DFT results

With HSE06+D3(BJ), we obtain for C10H6Tl2F4N4 (space group C2/m) (at a pressure of 4 GPa) (remark: without LO-TO splitting) an ω_max(Γ) of 3314 1/cm.

With PBEsol+DMFT, we obtain for Co5 Cu1 (space group Cmmm) ((100) biaxial strain, ε = +1.5%) a largest local d moment surviving at long times in the paramagnet of 1.259 Bohr magnetons, a maximum instantaneous local moment of a d shell of 1.737 Bohr magnetons and a quasiparticle mass renormalization of 3.078.

Calculations on Al1 Hf1 Mg2 (space group P4/mmm) with RPA@r2SCAN yield a formation enthalpy of -0.10 eV atom⁻¹.

Calculations on FeNi4Zn2Sn (space group P4/mmm) with PBEsol+DMFT (remark: not the ground state) yield a largest local d moment surviving at long times in the paramagnet of 2.480 Bohr magnetons and a maximum instantaneous local moment of a d shell of 2.677 Bohr magnetons.

With hybrid DFT (HSE06), we obtain for β-tungsten oxide (W10O29) (strained +2.4% in shear between [001] and [010]) (remark: doubtful: the cell isn't fully relaxed) a theoretical bandgap of 0.00 eV.

Calculations on B2 MgO (at a pressure of 16 GPa) with WC yield a mean atomic volume of 8.4 Å³/atom. Measurements on MgO (Fm-3m) at ambient pressure find a volume of 9.35 Å³/atom (300 K, diffraction).

With DFT (r2SCAN), we obtain for Mo1 Pb2 Ti3 (space group Cmmm) a bulk elastic modulus of 125 GPa.

Calculations on Ba4 Cu1 O5 (space group I4/m) with DFT (r2SCAN) yield a formation enthalpy of -2.21 eV atom⁻¹.